Simulation summary

At the optB88-vdW level, orthorhombic Ni3Pd3Sn2 [Pmm2] shows a cell volume per atom of 15.0 Å3/atom.

According to PBE, Pb2ScTaS6 [C2/m] has a mean Sc-site bond distance (CN = 6) of 2.575 angstrom.

According to SevenNet-0 (machine-learned potential), orthorhombic PNbO4 [Cmcm] (remark: without LO-TO splitting) has a maximum zone-center phonon frequency (no LO-TO splitting) of 963 1/cm.

According to LDA, NbMoS4 [P-6m2] (+1.5% uniaxial strain along [11-20]) has an electronic DOS in a window of about ±0.2 eV centered on the Fermi energy of 0.438 states/eV per atom.

At the GW (G0W0 from PBE) level, rock-salt SrTe [Fm-3m] shows a calculated minimum direct band gap of 3.718 eV. Experiment gives it a smallest direct gap of 3.6 eV (optical spectroscopy).

According to PBEsol, Sn3Sb2Te6 [C2/m] (+1.5% biaxial strain in the (010) plane, other dimensions held) has a mean distance to the closest neighbouring atom of 3.059 angstrom, a minimum first-shell coordination distance d_min of Te of 3.028 angstrom and a longest center-to-vertex distance in the Te coordination polyhedron of 3.208 angstrom.

At the PBEsol level, monoclinic GeSi2N4 [P21/m] (-1% isotropic strain within the (001) plane) shows a cell volume per atom of 11.1 Å3/atom.

According to PBE0@PBE, NaLiTaNbO6 [R3] has a calculated minimum direct band gap of 5.823 eV.